Calculated properties

crystal  space group  case  method  remark  result  measured
Bi₂In₂Au₅Co  P3m1  at 1 GPa  BEEF-vdW  doubtful  DOS within ~0.2 eV of EF 0.497 states/eV per atom  -
Ru₂TaZr  P4/mmm  +2.4% uniaxial strain along [100], other dimensions held  PBEsol  -  DOS within ~0.2 eV of EF 0.923 states/eV per atom; ⟨vF⟩ 3.096 10⁵ m/s; E_strained − E_unstrained 10.06 meV per atom; applied uniaxial stress (σ > 0 for tension) 7.858 GPa  -
BiZr₅  Cmmm  -  BEEF-vdW  -  DOS within ~0.2 eV of EF 1.166 states/eV per atom  -
Rh3Co4Ti  Pmm2  on the lattice of Rh3Co4Ni  PBEsol  -  DOS within ~0.2 eV of EF 1.056 states/eV per atom; spin polarization near EF 0.90 %; largest local magnetic moment (spin contribution) 1.641 Bohr magnetons  -
Hf₄BC₃  Pm-3m  +1.6% uniaxial strain along [111]  PBEsol  -  DOS within ~0.2 eV of EF 0.265 states/eV per atom; E_strained − E_unstrained 3.511 meV per atom; applied uniaxial stress (σ > 0 for tension) 5.721 GPa  -
Co₂VSi₃  R3m  +0.5% uniaxial strain along [0001]  r²SCAN  -  DOS within ~0.2 eV of EF 0.398 states/eV per atom  -
Cu₂Te₂Se  C2/m  on the lattice of Ag2Te2Se  BEEF-vdW  -  DOS within ~0.2 eV of EF 0.763 states/eV per atom  -
Fe₃S₄  C2/m  on the lattice of Fe3Se4  PBEsol  -  DOS within ~0.2 eV of EF 0.860 states/eV per atom; spin polarization near EF -33.68 %; largest local magnetic moment (spin contribution) 1.384 Bohr magnetons  Fe3S4 (Fd-3m): ordered moment 3.25 μB (for Fe, on the octahedral site, the larger of the two, at 10 K, by neutron powder diffraction)
Rh₂Re₂Ba₂As₃P  C2  at 4.5 GPa  BEEF-vdW  -  DOS within ~0.2 eV of EF 0.378 states/eV per atom  -
Al₅RuSc  P4/mmm  -  HSE06  -  DOS within ~0.2 eV of EF 0.295 states/eV per atom; modulus of rigidity (Hill average) 71.89 GPa; Young's modulus E in the Hill approximation 176.6 GPa; C11 217.1 GPa; C12 32.45 GPa; C13 71.48 GPa  -
ErCu2As2  P-3m1  on the lattice of UCu2As2  HSE06  -  DOS within ~0.2 eV of EF 0.366 states/eV per atom; spin polarization near EF 0.18 %; largest local magnetic moment (spin contribution) 3.010 Bohr magnetons  -
Al₅Co₂Ta  I4/mmm  -  SCAN+rVV10  -  DOS within ~0.2 eV of EF 0.164 states/eV per atom  -
SnPdCuAg  Pmmm  -  PBEsol  -  DOS within ~0.2 eV of EF 0.367 states/eV per atom; ⟨vF⟩ 8.805 10⁵ m/s  -
Pb₂CoIr  P4/mmm  -  r²SCAN+SOC  -  DOS within ~0.2 eV of EF 0.590 states/eV per atom; largest local magnetic moment (spin contribution) 1.718 Bohr magnetons; largest orbital moment magnitude on any atom 0.114 Bohr magnetons  -
TaCa₂O₃  Immm  at 8 GPa  HSE06  -  DOS within ~0.2 eV of EF 0.244 states/eV per atom  -
AlCu₃Pt₄  I4/mmm  -1% biaxial strain in the (001) plane  PBEsol  -  DOS within ~0.2 eV of EF 0.404 states/eV per atom; E_strained − E_unstrained 1.449 meV per atom; mean in-plane stress σ∥ (positive = tensile) -1.844 GPa  -